Formula, Symmetry, System, Method, Remark, Calculated electronic band gap [eV], observed
TiPtGe, F-43m, on the lattice of HfPtGe, HSEsol, -, 1.46, -
pyrite-type IrTe2, -, -, HSE03, -, 0.00, "IrTe2 (C2/m): band gap = 0 eV (a metal, no gap)"
TiOS, No. 115, -, PBE+D3(BJ), -, 0.94, -
WS2, P63/mmc, +1.5% uniaxial strain along [1-100], HSE06, -, 1.38, "unstrained WS2 (layer-type, P63/mmc): band gap = 1.35 eV"
willemite-II Si3N4, -, under 6 GPa, PBE, -, 4.17, Si3N4 (amorphous) at ambient pressure: band gap = 5.0 eV (298 K)
LuAg2GaO4, No. 2, P-1 ordering, PBEsol0, -, 3.19, -
Ta2Nb2TiMoN6, P-6, -, r2SCAN, -, 0.00, -
Ga2Al4AsPSb4, No. 156, -, PBEsol+D3(BJ), doubtful: the gap is so narrow that the bands may be crossed or inverted, 0.02, -
ordered Ti0.5Zr0.5O2, No. 65, fixed HfZrO4 cell, PBEsol0, -, 4.10, "unstrained Ti0.5Zr0.5O2 (alloy, Pbcn): band gap = 3.65 eV (diffuse reflectance at room temperature)"
ordered Hf0.5Zr0.5O2, No. 4, -, HSE06, -, 5.74, -
GaAl3As3Bi, No. 160, -, r2SCAN+SOC, -, 0.00, -
SnGeSi5C5, Cm, -2% biaxial strain in the (001) plane, PBEsol, -, 0.00, -